Calculated properties

| crystal | space group | case | functional | remark | result | expt. |
|---|---|---|---|---|---|---|
| cubic Ge1 V1 | P2₁3, no. 198 | same cell size and shape as RuGe | HSE06 | - | DOS within ~0.2 eV of E_F 0.319 states/eV per atom | - |
| cubic Li2 O6 Te1 Ti1 | Fm3̄m, no. 225 | - | HSE06 | - | V/N 11.0 A^3/atom | - |
| tetragonal Na2 O4 Si1 Sr1 | I4̄2m, no. 121 | - | PBEsol | - | reciprocal of the direction-averaged inverse hole effective mass 3.603 m0; polycrystalline shear modulus in the Voigt-Reuss-Hill approximation 23.77 GPa; E_VRH 64.53 GPa; c11 159.6 GPa; c12 6.96 GPa | - |
| rhombohedral F6 Na1 Ru1 | R3̄, no. 148 | under biaxial strain of -0.5% in the (0001) plane | MS1 | - | highest spin magnetic moment among all atomic sites 2.171 μB; E_strained − E_unstrained 0.278 meV per atom; mean biaxial stress (tension positive) -0.057 GPa | - |
| rhombohedral lanthanum iron oxide | R3̄c, no. 167 | - | HSE06 | - | net magnetization 1.00 Bohr magnetons per atom | LaFeO3 (orthorhombic perovskite, Pnma): saturation moment per atom = 0.0088 μB (single crystal, in a saturating field, weak ferromagnetic moment of canted antiferromagnet) |
| tetragonal C1 Ni1 Y2 Zn1 | P4/mmm, no. 123 | - | r2SCAN | - | DOS within ~0.2 eV of E_F 0.775 states/eV per atom; isotropically averaged Drude plasma energy 3.998 eV; bare in-plane plasma frequency ω_p,ab 3.800 eV; c-axis Drude plasma frequency 4.369 eV; orientationally averaged ρλ figure of merit 13.13 10⁻¹⁶ Ω m²; basal-plane ρλ 15.04 10⁻¹⁶ Ω m² | - |
| tetragonal Lu1 O8 P1 Sb1 Y1 | I4̄m2, no. 119 | - | SevenNet-0+D3(BJ) (machine-learned potential) | - | bulk modulus B 143 GPa | - |
| HfAgSi | P-6m2 | - | PBEsol | - | heat of formation -0.33 eV/atom | - |
| B20 nickel monosilicide | - | +2.4% [111] uniaxial strain | HSEsol | - | computed band gap 0.00 eV | unstrained NiSi (Pnma): band gap = 0 eV (a metal, no gap) |
| monoclinic Nb1 O6 Sc1 Sr2 | C2/m, no. 12 | - | PBEsol | doubtful | reciprocal of the direction-averaged inverse hole effective mass 2.218 m0 | - |
| orthorhombic Mo1 Si8 Ta1 W2 | Pmmm, no. 47 | - | PBEsol | - | bulk modulus B 219 GPa | - |
| rhombohedral Ca1 O6 Sn1 Y2 | R3, no. 146 | under biaxial strain of +4.5% in the (101̄0) plane | LDA | - | V/N 14.2 A^3/atom | - |
| ScInN2 | Cm | - | HSE06 | - | D_calc 5.260 g/cm3; mean nearest-neighbour (NN) spacing 2.111 Å; a-axis length 12.48 Å; length of lattice vector b 3.544 Å; cell length c 6.106 Å; angle β between the conventional lattice vectors a and c 118.6 ° | - |
| tetragonal Fe1 Ga5 Hf1 | P4/mmm, no. 123 | - | PET-OMat-S (machine-learned potential) | - | bulk modulus B 109 GPa | - |
| rhombohedral Cs1 O3 Rb1 Sn2 | R3̄m, no. 166 | - | r²SCAN+rVV10 | - | V/N 24.2 A^3/atom | - |
| tetragonal Cd1 Na2 Sn1 Te4 | I4̄, no. 82 | - | r2SCAN | - | m_e* 0.29 m0 | - |
| monoclinic As1 Cs3 Cu2 P1 Rb1 | Pm, no. 6 | - | r2SCAN | - | mean separation ⟨d⟩ between arsenic and its 2 closest neighbors 2.340 Å; mean separation ⟨d⟩ between phosphorus and its 2 closest neighbors 2.206 Å | - |
| orthorhombic Ag1 Ga1 Ti1 Zn1 | Pmmm, no. 47 | - | LDA | doubtful: it includes the strain energy of another functional's geometry | heat of formation -0.23 eV/atom | - |
| orthorhombic Hf1 N4 Ti1 Zr2 | Pmm2, no. 25 | - | r2SCAN | - | heat of formation -1.90 eV/atom | - |
| CsKAgSb | P21/m | - | PBEsol | - | m_e* 0.36 m0 | - |
| monoclinic I2 Pb3 S2 | C2/m, no. 12 | - | rev-vdW-DF2 | - | heat of formation -0.77 eV/atom | - |
| trigonal C2 Hf1 Nb2 Ta1 | P3m1, no. 156 | same cell size and shape as TiTaNb₂C₂ | mBEEF | - | computed band gap 0.00 eV | - |
| La2Ni3Sn | P-6m2 | - | PBEsol | without LO-TO splitting | highest optical phonon frequency at Γ 259 cm⁻¹ | - |
| rhombohedral Cl6 Mg1 Sn1 | R3̄, no. 148 | - | LDA | - | reciprocal of the direction-averaged inverse hole effective mass 0.951 m0 | - |